First-principles data

Experimentally, Bi2GeTe4 (R-3m) at ambient pressure has a volume of 29.61 Å³/atom (diffraction). According to rev-vdW-DF2, Bi$_{2}$GeTe$_{4}$ [R$\bar{3}$m] (at 3 GPa) has a volume per atom of 30 Å3/atom.

At the GFN1-xTB (tight binding) level, CGe$_{2}$Si [P$\bar{4}$m2] ((001) biaxial strain, ε = -2%) shows a volume per atom of 18 Å3/atom.

At the DFT (PBEsol) level, GeHfO$_{8}$Si$_{2}$ [Pm] shows a volume per atom of 9 Å3/atom.

At the MACE-MPA-0 (machine-learned potential) level, Ca2MgPbGe2 [P-4m2] (P-4m2 order with 33% unlike pairs) shows a volume per atom of 28 Å3/atom.

Experimentally, Ge2In2O7 (C2/m) has a volume of 12.73 Å³/atom (300 K, diffraction). At the DFT (PBEsol) level, thortveitite-type Ge$_{2}$In$_{2}$O$_{7}$ shows a volume per atom of 13 Å3/atom.

At the BLYP level, LaAgO2 [P63/mmc] (at 5 GPa) shows a volume per atom of 19 Å3/atom.

At the DFT (PBEsol) level, LiNbBr6 [R-3] shows a volume per atom of 27 Å3/atom.

At the EAM (force field) level, Co2Pd [P-3m1] shows a volume per atom of 13 Å3/atom.

At the PET-OMat-S (machine-learned potential) level, Cr$_{2}$MoN$_{4}$W [Cm] ((100) biaxial strain, ε = +1.2%) shows a volume per atom of 9 Å3/atom.

In experiments on unstrained NaAgO (I-4m2), the volume is 17.37 Å³/atom (diffraction). At the DFT (PBEsol) level, NaAgO [F-43m] (+1% biaxial strain in the (001) plane) shows a volume per atom of 15 Å3/atom.

According to DFT (PBEsol), NaZn$_{2}$ [Fd$\bar{3}$m] (at 2.5 GPa) has a volume per atom of 17 Å3/atom.

At the DFT (PBE) level, Ba$_{2}$O$_{9}$SrTi$_{2}$Zr [Cmmm] shows a volume per atom of 14 Å3/atom.

According to SevenNet-l3i5+D3(BJ) (machine-learned potential), InGaS2 [P-6m2] has a volume per atom of 24 Å3/atom.

According to DFT (PBEsol), Ca$_{3}$O$_{5}$Zn$_{2}$ [R$\bar{3}$m] has a volume per atom of 12 Å3/atom.

At the DFT (r2SCAN) level, skutterudite LaOs$_{4}$Sb$_{12}$ shows a volume per atom of 24 Å3/atom.

When AgLaOS (P4/nmm) is measured, the volume is 18.53 Å³/atom (diffraction). According to DFT (r2SCAN), AgLaOS [P3m1] has a volume per atom of 22 Å3/atom.

At the MACE-MPA-0 (machine-learned potential) level, NbO$_{5}$Ta [Cmcm] shows a volume per atom of 19 Å3/atom.

According to PBE+D3(BJ), Ca$_{2}$F$_{6}$Zn [Immm] has a volume per atom of 13 Å3/atom.

At the DFT (PBEsol) level, Ag2InSn [P3m1] (+0.8% biaxial strain in the (0001) plane) shows a volume per atom of 21 Å3/atom.

At the DFT (PBEsol) level, Si$_{2}$TaTi [Cmmm] ((001) biaxial strain, ε = -1%) shows a volume per atom of 15 Å3/atom.

As measured, unstrained NiSiTi (Pnma) has a volume of 13.19 Å³/atom (diffraction). According to DFT (PBE), half-Heusler NiSiTi (+0.8% uniaxial strain parallel to [111]) has a volume per atom of 14 Å3/atom.

At the DFT (PBEsol) level, AsINi$_{2}$ [R3m] shows a volume per atom of 20 Å3/atom.

In the lab, NbC (Fm-3m) shows a volume of 11.16 Å³/atom (diffraction). At the optB88-vdW level, rock-salt NbC [Fm-3m] shows a volume per atom of 11 Å3/atom.

According to DFT (PBE), Ag$_{3}$O$_{4}$Sb [P$\bar{4}$3n] has a volume per atom of 16 Å3/atom.